Computed values

* ScYAl2O6 (P-3m1, no. 164), (0001)-plane biaxial strain: -3%: GW (G₀W₀@PBE) theoretical band gap Eg 5.98 eV
* GaAl4P5 (Imm2, no. 44), -0.5% strain applied along the [010] axis: r2SCAN mh* (harmonic average over directions) 0.337 m_0
* Zn6Sb3BrCl2 (P31m, no. 157): PBE+D4 (remark: doubtful: it includes the strain energy of another functional's geometry) formation energy -0.27 eV atom⁻¹
* BaLi2S2 (P-3m1, no. 164): PBE electron band mass 0.66 m_0
* HfZr3S8 (Pmmm, no. 47): PBEsol (remark: doubtful: it includes the strain energy of another functional's geometry) formation energy -1.34 eV atom⁻¹
* gallium monophosphide (R-3m, no. 166), (11-20)-plane biaxial strain: -1%: HSE06@PBE theoretical Eg (direct) 1.914 eV [expt.: unstrained GaP (F-43m): smallest direct gap 2.78 eV (298 K, at zone centre)]
* Bi2Os2O7 (Fd-3m, no. 227), (001)-plane biaxial strain: -0.75%: r2SCAN calculated density 10.91 g/cm³, mean nearest-neighbour distance 2.066 Å, shortest Os nearest-neighbour distance 1.998 Å, d_max from Os to its first coordination shell 2.003 Å, out-of-plane strain normal to (001) 0.709 %
* Pt3TeS2Se3, ultrathin sheet, in-plane εxx = εyy = +1%: PBEsol mean nearest-neighbour distance 2.464 Å, distance between the outermost atomic planes 2.749 Å, shortest S nearest-neighbour distance 2.406 Å, d_max from S to its first coordination shell 2.406 Å
* Nd2FeO4 (I4/mmm, no. 139): PBEsol DOS within ~0.2 eV of EF 1.911 states/eV per atom, spin polarisation in the vicinity of the Fermi level 69.49 %, largest single-site spin moment (m_max) 2.749 Bohr magnetons
* Hg2ZnTe3 (Imm2, no. 44), uniaxial ε_[100] = -2.25%, ε⊥ = 0: PBE theoretical band gap Eg 0.00 eV
* PtCu5 (C2/m, no. 12): PBEsol DOS(EF) 0.351 states/eV per atom
* MnBi (P63/mmc), -1.2% biaxial strain in the (0001) plane: r2SCAN theoretical band gap Eg 0.00 eV [expt.: unstrained MnBi (low-temperature phase, NiAs type, P63/mmc): band gap 0 eV (metallic, no gap)]
* CoPt3Cu3 (Imm2, no. 44), (001)-plane biaxial strain: +2.25%: PBEsol theoretical band gap Eg 0.00 eV
* orthorhombic barium metatitanate, +1.5% strain applied along the [010] axis: rigid-ion Morse (force field) (remark: doubtful) frequency of the lowest Γ-point optical mode (negative values denote imaginary frequencies) 185.4 1/cm
* Hf2ZrCN2 (P-3m1, no. 164): PBE DOS within ~0.2 eV of EF 0.278 states/eV per atom
* Hf5SnN6 (C2/m), -1.2% biaxial strain in the (010) plane: MACE-MPA-0 (machine-learned potential) E(ε) − E(0) 2.851 meV per atom, mean in-plane stress σ∥ (positive = tensile) -3.244 GPa
* TaNbBi2 (Imm2, no. 44): WC atomic volume 22.5 A^3/atom
* SnZnO2 (P4mm, no. 99), at a pressure of 2 GPa: HSE06@PBE theoretical band gap Eg 1.72 eV
* MoCr3 (Cmmm), +3% uniaxial strain along [010]: PBEsol+SOC DOS within ~0.2 eV of EF 0.792 states/eV per atom, average band velocity magnitude at EF 4.587 10⁵ m/s
* TiWO5 (Pmc21, no. 26), [001], [010] shear strain component = +0.75%: PBEsol (remark: doubtful: the cell may not be fully relaxed) theoretical band gap Eg 0.82 eV
* Ga4Al4As7Sb (Pm, no. 6), -3% strain applied along the [001] axis: HSE06@PBE theoretical band gap Eg 1.23 eV
* ZrCo3B2 (P6/mmm, no. 191): PBEsol atomic volume 10.0 A^3/atom [expt.: volume 10.39 Å³/atom (diffraction)]
* Sn2S3Se, ultrathin sheet: HSE06@PBE theoretical band gap Eg 1.00 eV
* Al3InSb2As2 (Pmm2): PBE electron band mass 0.08 m_0
* Pt7Rh (P4/mmm, no. 123): GFN1-xTB (tight binding) VRH shear modulus G 24.89 GPa, polycrystalline Young's modulus (Hill) 71.31 GPa, Poisson's ratio (Voigt–Reuss–Hill average) 0.432
* LuYNi2In (Amm2, no. 38), (100)-plane biaxial strain: +3%: MACE-MPA-0 (machine-learned potential) E(ε) − E(0) 12.16 meV per atom, mean in-plane stress σ∥ (positive = tensile) 3.124 GPa
* TiSi4C5 (I-4m2, no. 119): PBE (remark: doubtful) total (electronic + ionic) dielectric constant 13.7
* scandium orthoaluminate (R3m, no. 160): PBEsol (remark: without LO-TO splitting) ω_max(Γ) 668 1/cm
* HfZrSi3 (Cc, no. 9), (001)-plane biaxial strain: -3.6%: r2SCAN atomic volume 16.1 A^3/atom
* Pt2STe, ultrathin sheet, -1% uniaxial strain along the shortest lattice vector: PBEsol DOS within ~0.2 eV of EF 0.554 states/eV per atom, E(ε) − E(0) 0.455 meV per atom, in-plane uniaxial stress (+ tensile, − compressive) -0.449 N/m
* BAlNP (R3m), -1% biaxial strain in the (0001) plane: PBEsol out-of-plane strain normal to (0001) 0.306 %
* simple cubic Bi (Pm-3m): r2SCAN+D4 incompressibility 53 GPa [expt.: Bi (R-3m): bulk modulus 31.5 GPa (300 K)]